SnTi2S2Se4 in C2 / r²SCAN+D3(BJ) (remark: without LO-TO splitting) / maximum zone-center phonon frequency (no LO-TO splitting): 338 cm-1
InGa₄AsBi₄ in R3m / PET-OMat-S (machine-learned potential) (remark: without LO-TO splitting) / maximum zone-center phonon frequency (no LO-TO splitting): 215 cm-1
Sn₂NbZrSb₂ in P4mm, on the lattice of ZrNbGe2Sb2 / HSE (remark: without LO-TO splitting) / maximum zone-center phonon frequency (no LO-TO splitting): 286 cm-1
MoCr7 in I4/mmm, +2% biaxial strain in the (001) plane / r²SCAN (remark: without LO-TO splitting) / maximum zone-center phonon frequency (no LO-TO splitting): 341 cm-1
Ta₈SiGe₃ in P422 / HSE (remark: without LO-TO splitting) / maximum zone-center phonon frequency (no LO-TO splitting): 410 cm-1
ScB3As4 in P-4m2 / GGA-PBEsol (remark: without LO-TO splitting) / maximum zone-center phonon frequency (no LO-TO splitting): 707 cm-1
HfAg₂Sr₂Se₅ in C2/m / PET-MAD-S 1.6 (machine-learned potential) (remark: without LO-TO splitting) / maximum zone-center phonon frequency (no LO-TO splitting): 208 cm-1
GaNaSe₂S in Cm / SG4 (remark: without LO-TO splitting) / maximum zone-center phonon frequency (no LO-TO splitting): 334 cm-1
ZnAl₂GeO₆ in R3 / HISS+SOC (remark: without LO-TO splitting) / maximum zone-center phonon frequency (no LO-TO splitting): 768 cm-1
SnCu₄Zr in F4̄3m / HSE (remark: without LO-TO splitting) / maximum zone-center phonon frequency (no LO-TO splitting): 279 cm-1
Zn₂SeTe in R3m / r²SCAN (remark: without LO-TO splitting) / maximum zone-center phonon frequency (no LO-TO splitting): 226 cm-1
Ti₂Mg₃ in R3̄m, on the lattice of Mg3Hf2 / GGA-PBEsol (remark: without LO-TO splitting) / maximum zone-center phonon frequency (no LO-TO splitting): 281 cm-1
tetragonal barium peroxide in I4/mmm, +1.5% uniaxial strain along [001], other dimensions held / r²SCAN+D3(BJ)-ATM (remark: without LO-TO splitting) / maximum zone-center phonon frequency (no LO-TO splitting): 900 cm-1 [experiment: unstrained BaO2 (I4/mmm): highest zone-centre phonon = 843 cm⁻¹ (powder, Raman)]
Sn₃Ge₂Si in Imm2 / PET-MAD-S 1.6 (machine-learned potential) (remark: without LO-TO splitting) / maximum zone-center phonon frequency (no LO-TO splitting): 366 cm-1
CdMgGe₂As₄ in I4̄, -1% uniaxial strain along [100] / r²SCAN (remark: without LO-TO splitting) / maximum zone-center phonon frequency (no LO-TO splitting): 297 cm-1
indium(I) sulfide (In₂S) in P3̄m1 / PET-OMAD-S (machine-learned potential) (remark: without LO-TO splitting) / maximum zone-center phonon frequency (no LO-TO splitting): 156 cm-1
RhBa₃O₆ in C2/m / GGA-PBEsol (remark: not the ground state; without LO-TO splitting) / maximum zone-center phonon frequency (no LO-TO splitting): 662 cm-1
TaTi₂ZrN₄ in R3m / PET-OMAD-S (machine-learned potential) (remark: without LO-TO splitting) / maximum zone-center phonon frequency (no LO-TO splitting): 590 cm-1
RhMoZrHf in P4mm / HSE (remark: without LO-TO splitting) / maximum zone-center phonon frequency (no LO-TO splitting): 219 cm-1
scandium mononitride (ScN) in P6̄m2 / LDA (remark: without LO-TO splitting) / maximum zone-center phonon frequency (no LO-TO splitting): 346 cm-1 [experiment: ScN (Fm-3m): highest zone-centre phonon = 340.7 cm⁻¹ (film, spectroscopic ellipsometry)]
In3Ga3PAs5 in Pmm2 / GGA-PBEsol (remark: without LO-TO splitting) / maximum zone-center phonon frequency (no LO-TO splitting): 321 cm-1
Ga₂NAs in P3m1, +1% biaxial strain in the (11-20) plane / r²SCAN (remark: without LO-TO splitting) / maximum zone-center phonon frequency (no LO-TO splitting): 613 cm-1
In₃Hg₂CdSb₃O₃ in Cm / GGA-PBEsol (remark: without LO-TO splitting) / maximum zone-center phonon frequency (no LO-TO splitting): 580 cm-1
CsBe4P3 in P4/mmm / MACE-MPA-0 (machine-learned potential) (remark: without LO-TO splitting) / maximum zone-center phonon frequency (no LO-TO splitting): 601 cm-1
silicon carbide (SiC) in Imm2 / r²SCAN (remark: without LO-TO splitting) / maximum zone-center phonon frequency (no LO-TO splitting): 909 cm-1 [experiment: SiC (3-layer polytype, F-43m): highest zone-centre phonon = 795 cm⁻¹ (Raman)]
GaCsH₄ in F4̄3m / GGA-PBEsol (remark: without LO-TO splitting) / maximum zone-center phonon frequency (no LO-TO splitting): 1778 cm-1
NbHf₂C₃ in P3̄m1, +1.6% uniaxial strain along [0001], other dimensions held / HSE (remark: without LO-TO splitting) / maximum zone-center phonon frequency (no LO-TO splitting): 655 cm-1
Cd₅ZnS₂Te₄ in P3m1 / r²SCAN (remark: without LO-TO splitting) / maximum zone-center phonon frequency (no LO-TO splitting): 305 cm-1
SnAlBaH in P3m1 / HSE (remark: without LO-TO splitting) / maximum zone-center phonon frequency (no LO-TO splitting): 1323 cm-1
Nb₂Pb₂O₇ in Cmc2₁ / HSE (remark: without LO-TO splitting) / maximum zone-center phonon frequency (no LO-TO splitting): 878 cm-1
GaAlZn₄Y₆ in C2/m / PET-OMAD-S (machine-learned potential) (remark: without LO-TO splitting) / maximum zone-center phonon frequency (no LO-TO splitting): 252 cm-1
NiSrSi in P4/nmm, -1% biaxial strain in the (001) plane / r²SCAN (remark: without LO-TO splitting) / maximum zone-center phonon frequency (no LO-TO splitting): 365 cm-1